Simulation summary

| Crystal | Symmetry | System | Theory | Remark | Result | measured |
|---|---|---|---|---|---|---|
| trigonal InGaSbCl | No. 156 | P = 3 GPa | vdW-DF-C09 | - | calculated band gap 0.00 eV | - |
| RbAuSe | Cmcm | - | WC | doubtful: it relaxed to a cell whose proportions differ from the given one's by over 8% | volume 30.9 Å³/atom | volume = 31.76 Å³/atom (diffraction) |
| monoclinic Ge3Si3N8 | No. 5 | - | HSE06@PBE | - | calculated smallest direct gap 4.346 eV | - |
| WMoTe4 | - | sheet, +2% uniaxial strain along a shortest lattice vector, other dimensions held | PBEsol | - | work function 4.60 eV | - |
| rhombohedral Mg3ZnO4 | No. 166 | - | r²SCAN | - | calculated smallest direct gap 4.101 eV | - |
| La2FeAlO6 | P4/mmm | - | HSE06 | doubtful | largest spin moment on one atom 1.743 μB | - |
| hexagonal WReS4 | No. 187 | - | LDA | - | formation energy -0.77 eV/atom | - |
| MoSSe | - | 2D sheet | MS2 | - | ionization energy 5.79 eV | - |